First-principles data

Calculations on Sn substituting for In in InGa2Al5N8 [P3m1] (1 in 4) with DFT-LDA yield a computed largest E_g near the Fermi energy of 1.488 eV and a computed electronic gap between occupied and empty levels of 0.000 eV.

With HSE06 hybrid DFT, we obtain for ScLaO4 [#8] a median of the energy distribution of optical transitions of 9.972 eV.

Calculations on the (10-10) surface plane of tantalum nitride (TaN) [#189] (t_film = 16.5 Å) with r2SCAN+rVV10 (remark: doubtful: it includes the strain energy of another functional's geometry) yield an E_surf of 3.24 J/m².

With r2SCAN meta-GGA, we obtain for the Pd2Eu5 (001) surface [#15] (t_film = 7.6 Å) (remark: doubtful: it includes the strain energy of another functional's geometry) an E_surf of 0.77 J/m².

With r2SCAN meta-GGA, we obtain for the (0001) surface of ScZr3In3 [P63/m] (9.8 Å film) a work function Φ of 4.01 eV.

Calculations on Ga3AlHgSb4Te [#6] with SevenNet-l3i5 (machine-learned potential) yield a cell volume per atom of 31.1 Å³ per atom.

With DFT (PBEsol), we obtain for the ordered PbS0.6Se0.4 (100) surface [#12] (t_film = 12.2 Å) a valence band maximum below the vacuum level of 4.89 eV.

Calculations on Ti6TeSe [Pm-3] with PET-OMat-S (machine-learned potential) yield a transverse acoustic velocity v_T in polycrystalline form of 2.314 km s⁻¹ and a Debye temperature derived from elastic moduli of 302.6 K.

Calculations on the Al2Y4O (100) surface [#139] (t_film = 9.1 Å) with DFT-LDA yield a work function Φ of 3.14 eV.

Calculations on a neutral vacant niobium site in NbVO4 [#51] (supercell of 24 atoms) with DFT (PBEsol) yield a mean density of states in a window of roughly ±0.4 eV centred on E_F of 0.253 states/eV per atom, a spin polarization near the Fermi level of 47.63 %, a net μ_spin per cell of 2.521 μ_B and a highest spin moment of any atom of 0.595 μ_B.

With HSE06 hybrid DFT, we obtain for the InPt8 (001) surface [#139] (t_film = 5.9 Å) a work function Φ of 5.46 eV.

Calculations on LaRu2Sb2 [Cmme] with DFT (PBEsol) yield a mean density of states in a window of roughly ±0.4 eV centred on E_F of 0.650 states/eV per atom.

With vdW-DF-cx, we obtain for a neutral aluminum-on-ruthenium antisite (next to 6 Al and 2 Ti) in Al5Ru6Ti [#139] (supercell size: 24 atoms, reference: pure elements) (remark: doubtful: it includes the strain energy of another functional's geometry) a defect formation energy of 0.02 eV.

Calculations on the GaIn8Mg6 (0001) surface [#148] (t_film = 12.2 Å) with r2SCAN meta-GGA (remark: doubtful) yield a smallest interatomic separation of 2.948 angstrom.

With MACE-MPA-0 (machine-learned potential), we obtain for SnCuPdCo [#156] a min. optical phonon freq. at Γ (imag. as negative) of 89.87 cm^-1.

With r2SCAN meta-GGA, we obtain for a neutral gallium-on-nitrogen antisite (1-fold site) in Ga5N2P2Sb [#8] (supercell of 30 atoms) (remark: doubtful: a label or description may not fit the structure that was computed) a mean density of states in a window of roughly ±0.4 eV centred on E_F of 0.126 states/eV per atom.

Calculations on a rhenium substitutional on zinc (site 2 of 2) in 4H-zinc sulfide [#186] (1 out of 16) with HSE06 hybrid DFT yield a computed largest E_g near the Fermi energy of 1.393 eV and a computed electronic gap between occupied and empty levels of 0.000 eV. Experiment gives undoped ZnS (4H, P63mc) a band gap of 3.85 eV.

Calculations on the ordered Hf0.5Zr0.5Cu3 (11-20) surface [#148] (t_film = 11.1 Å) with r2SCAN meta-GGA yield an E_surf of 1.86 J/m².

With HSE06 hybrid DFT, we obtain for the (101) surface plane of yttrium tetraboride (YB4) [#127] (t_film = 5.2 Å) a mean density of states in a window of roughly ±0.2 eV centred on E_F of 0.244 states/eV per atom.

With HSEsol, we obtain for Al6Ga12O2N13As3 [#8] (near pair) a mean density of states in a window of roughly ±0.4 eV centred on E_F of 0.063 states/eV per atom.

With vdW-DF-cx, we obtain for 12H-cadmium iodide [#164] a computed direct band gap of 2.408 eV. Experiment gives CdI2 (P63mc) a smallest direct gap of 3.8 eV (at an unstated temperature, by optical reflectivity, on a single crystal).

Calculations on the Pt2TaSi3 (110) surface [#26] (t_film = 10.0 Å) with r2SCAN meta-GGA yield a mean density of states in a window of roughly ±0.2 eV centred on E_F of 0.372 states/eV per atom.

With r2SCAN+rVV10, we obtain for MgBaS2 [#62] a computed direct band gap of 2.733 eV.

Calculations on a neutral hydrogen interstitial defect in SnLa4AsS2 [#10] (supercell of 32 atoms) with r2SCAN meta-GGA yield a mean density of states in a window of roughly ±0.4 eV centred on E_F of 0.296 states/eV per atom.